Calculated properties

According to r2SCAN, orthorhombic CaYPt₂Ga₄ (space group Amm2, orthorhombic) has a Ca-3d N(EF) per eV per Ca atom of 0.33, an Y-4d N(EF) per eV per Y atom of 0.68, a Pt-5d N(EF) per eV per Pt atom of 0.21, a Ga-4s N(EF) per eV per Ga atom of 0.041 and a Ga-4p N(EF) per eV per Ga atom of 0.35. At the r²SCAN+U+rVV10 level, triclinic MnTa₂F₁₂ (space group P1̄, triclinic) shows a n(Mn 3d) per atom summed over filled states of 5.1, a VBM-referenced center of mass of the occupied Mn 3d partial DOS of -1.37 eV, a n(Ta 5d) per atom summed over filled states of 2.0, a VBM-referenced center of mass of the occupied Ta 5d partial DOS of -5.55 eV, a n(F 2p) per atom summed over filled states of 5.5 and a VBM-referenced center of mass of the occupied F 2p partial DOS of -4.13 eV. At the HSE06 level, CdCl2-type nickel chloride shows a calculated electronic band gap of 4.24 eV. As measured, NiCl2 (R-3m) has a band gap of 4.7 eV (single crystal, 100 K, photoconductivity). At the r2SCAN level, Sr2Cu2Sn3 (space group Cmcm) shows a R(450 nm) of 51 %, a R(550 nm) of 54 %, a R(633 nm) of 50 % and a R(650 nm) of 49 %. According to r²SCAN+U, triclinic Bi₂MgCrO₆ (space group P1̄, triclinic) has a Cr–O nearest-neighbor distance of 1.87 Å, a Mg–O nearest-neighbor distance of 2.06 Å and a Bi–O nearest-neighbor distance of 2.33 Å. At the r2SCAN level, orthorhombic LaAgGaAl₂ (space group Imm2, orthorhombic) (remark: metallic, and in good metals electrons carry most of the heat) shows a K/μ of 1.58, a vl of 5.02 km/s, a transverse wave speed cT of 2.94 km/s, an average speed of sound of 3.26 km/s, a Debye temperature TD of 353 K and a κL,min of 0.80 W/m-K. According to r²SCAN+rVV10, trigonal RbTlB₂Cl₈ (space group P3̄, trigonal) has a n(Cl 3p) per atom summed over filled states of 5.3 and a VBM-referenced center of mass of the occupied Cl 3p partial DOS of -1.61 eV. According to r²SCAN+rVV10, monoclinic Sr₂Y₃Te₆ (space group C2/m, monoclinic) has a resistivity × MFP, worst axis of 51.3 ×10⁻¹⁶ Ω m². At the HSE06 level, tetragonal cadmium tin arsenide (space group P4̄m2, tetragonal) shows a calculated electronic band gap of 0.00 eV. When CdSnAs2 (chalcopyrite, I-42d) is measured, the band gap is 0.26 eV. According to r²SCAN+rVV10, monoclinic Pr₂Nd₂NBr₂Cl₃ (space group C2/m, monoclinic) has a cell volume per atom of 26.1 Å^3/atom. According to r2SCAN, orthorhombic TbPdAs (space group Pnma, orthorhombic) has a Tb-5d N(EF) per eV per Tb atom of 0.032, a Pd-4d N(EF) per eV per Pd atom of 0.008, an As-4s N(EF) per eV per As atom of 0.00 and an As-4p N(EF) per eV per As atom of 0.005. At the r2SCAN level, rhombohedral BaSc₂Ni₉ (space group R3̄m, rhombohedral) shows a d ln μ/d ln V of the magnetic moment μ of 2.81 and an inverse volume compressibility of 133 GPa. According to r2SCAN, monoclinic CaY₃Zr₂N₆ (space group C2/m, monoclinic) has an elastic constant C44 of 140 GPa, an elastic constant C55 of 134 GPa, an elastic constant C66 of 138 GPa, an elastic constant C15 of -6.1 GPa, an elastic constant C25 of -3.8 GPa and an elastic constant C35 of 0.6 GPa. At the r2SCAN level, hexagonal Y₃MnAlS₇ (space group P6₃, hexagonal) shows a pressure coefficient of the band gap dE_g/dP of -28.6 meV/GPa, a calculated volume deformation potential of the band gap aV of 1.80 eV, a calculated hydrostatic deformation potential of the lowest direct gap (dE/d ln V) of 1.66 eV, a d ln μ/d ln V of the magnetic moment μ of 0.15 and an inverse volume compressibility of 62.8 GPa. At the r2SCAN level, tetragonal Ag₆Si (space group P4/mmm, tetragonal) (remark: metallic, and in good metals electrons carry most of the heat) shows a K/μ of 3.83, a vl of 3.81 km/s, a transverse wave speed cT of 1.68 km/s, an average speed of sound of 1.89 km/s, a Debye temperature TD of 216 K and a κL,min of 0.59 W/m-K. According to r2SCAN, hexagonal Na₂MgPb (space group P6₃/mmc, hexagonal) has a real permittivity ε′ at 633 nm of 8.6 and an ε2 at 633 nm of 27.